Calculated properties

hexagonal Cd5 Pt1 Th3 (space group P-62m) by PBEsol → cell volume per atom 24.0 Å³/atom
tetragonal F6 Hg2 Sr1 (space group I4/mmm) by r²SCAN → cell volume per atom 14.9 Å³/atom
chalcopyrite Ga0.5Al0.5As by optB86b-vdW → cell volume per atom 23.1 Å³/atom
orthorhombic Cu6 La1 O1 (space group Cmcm) by r2SCAN+rVV10 → cell volume per atom 14.4 Å³/atom
cubic Br6 Cs2 Sb1 (space group Fm-3m) by r2SCAN+rVV10 → cell volume per atom 34.8 Å³/atom
tetragonal Ag2 La1 Si2 (space group I4/mmm) by r²SCAN → cell volume per atom 19.8 Å³/atom [experiment: volume = 19.63 Å³/atom (diffraction)]
tetragonal Be1 Tc2 (space group I4/mcm) by r²SCAN → cell volume per atom 11.9 Å³/atom
hexagonal Bi1 Pt2 Sb1 (space group P-6m2) by r²SCAN → cell volume per atom 22.0 Å³/atom
LiCa3F6 (space group R-3m) by rev-vdW-DF2 → cell volume per atom 15.0 Å³/atom
Th2PoO6 (space group Imm2) by r²SCAN → cell volume per atom 14.4 Å³/atom
tetragonal P1 Ta4 Te4 (space group P4/mcc) by r2SCAN+rVV10 → cell volume per atom 29.2 Å³/atom
orthorhombic H1 Na8 O12 P3 (space group Pmn2_1) by r²SCAN → cell volume per atom 13.5 Å³/atom